When PbZnTe2 [R-3m] is calculated with GGA-PBEsol, the V/N is 27.4 Å3/atom.
We ran GGA-PBE on In<sub>3</sub>BP<sub>4</sub> [P-43m] (pressure: 2 GPa) and found that its V/N is 21.4 Å3/atom.
When Cu3Au-type Pd<sub>3</sub>Mn is calculated with GGA-PBEsol, the V/N is 14.3 Å3/atom. As measured, Pd3Mn (I4/mmm) has a volume of 14.83 Å³/atom (diffraction).
When wurtzite aluminum antimonide [P6<sub>3</sub>mc] is calculated with GGA-PBE, the V/N is 30.2 Å3/atom. Experiment gives AlSb (F-43m) a volume of 28.86 Å³/atom (diffraction).
We ran PET-MAD-S 1.6+D3(BJ) (machine-learned potential) on ordered MoS<sub>1.5</sub>Se<sub>0.5</sub> [P3m1] (uniaxial strain ∥ [1-100]: +1.2%) and found that its V/N is 18.6 Å3/atom.
When ZrTi3Si2Ge2 [Pm] is calculated with revPBE, the V/N is 16.7 Å3/atom.
We ran GGA-PBE on PbSnAg<sub>5</sub>O<sub>6</sub> [P312] and found that its V/N is 15.3 Å3/atom.
When Li<sub>3</sub>SbS<sub>4</sub> (lithium thioantimonate) [P-43m] is calculated with r²SCAN, the V/N is 29.0 Å3/atom.
We ran rev-vdW-DF2 on NbFeSn<sub>2</sub>O<sub>6</sub> [Pmm2] (uniaxial strain ∥ [010]: +1.6%) and found that its V/N is 13.8 Å3/atom.
When TaWC<sub>2</sub> [R-3m] is calculated with GGA-PBE, the V/N is 10.8 Å3/atom.
We ran PET-OMat-S (machine-learned potential) on Gd<sub>2</sub>SeP [R-3m] and found that its V/N is 24.3 Å3/atom.
When Al<sub>7</sub>Cu<sub>3</sub>Co<sub>2</sub>Ru<sub>2</sub> [P4mm] ((001) in-plane biaxial strain of +2.4%) is calculated with PET-OMat-S (machine-learned potential), the V/N is 13.2 Å3/atom.
When PbSi4C5 [I-4] is calculated with PET-MAD-S 1.6 (machine-learned potential), the V/N is 11.7 Å3/atom.
We ran TPSS on InGaNAs [P3m1] and found that its V/N is 18.9 Å3/atom.
When zinc-blende gallium arsenide ((110) in-plane biaxial strain of -1.2%) is calculated with bond-order (force field), the V/N is 22.4 Å3/atom. Experiment gives unstrained GaAs (F-43m) a volume of 22.59 Å³/atom (diffraction).
When Ru<sub>2</sub>Sr<sub>3</sub>S<sub>7</sub> [C2/m] is calculated with GGA-PBEsol, the V/N is 20.8 Å3/atom.
When SrCaCu2Sb2 [P-3m1] is calculated with GGA-PBE, the V/N is 25.1 Å3/atom.
We ran GFN1-xTB (tight binding) on Al<sub>2</sub>GaPAs<sub>2</sub> [P3m1] (pressure: 0.5 GPa) and found that its V/N is 22.0 Å3/atom.
We ran GGA-PBE on Ta<sub>2</sub>O<sub>5</sub> (tantala) [Pmm2] and found that its V/N is 12.8 Å3/atom. Experimentally, Ta2O5 (Pmmm) has a volume of 12.73 Å³/atom (diffraction).
We ran CHGNet 0.3.0 (machine-learned potential) on Pb<sub>3</sub>SnSe<sub>4</sub> [Cmmm] ((001) in-plane biaxial strain of +0.75%) and found that its V/N is 29.5 Å3/atom.
We ran GGA-PBEsol on zinc-blende InP [F-43m] and found that its V/N is 25.3 Å3/atom. In the lab, it shows a volume of 25.27 Å³/atom (diffraction).
When cubic aluminum arsenide ((001) in-plane biaxial strain of -3%) is calculated with r²SCAN, the V/N is 22.2 Å3/atom. Experimentally, unstrained AlAs (F-43m) has a volume of 22.67 Å³/atom (diffraction).
When ordered Mg<sub>0.5</sub>Cd<sub>0.5</sub>Te [P3m1] is calculated with GGA-PBE, the V/N is 35.4 Å3/atom.
We ran r²SCAN on VNbO<sub>5</sub> [Pmn2<sub>1</sub>] (uniaxial strain ∥ [010]: -2%) and found that its V/N is 12.9 Å3/atom.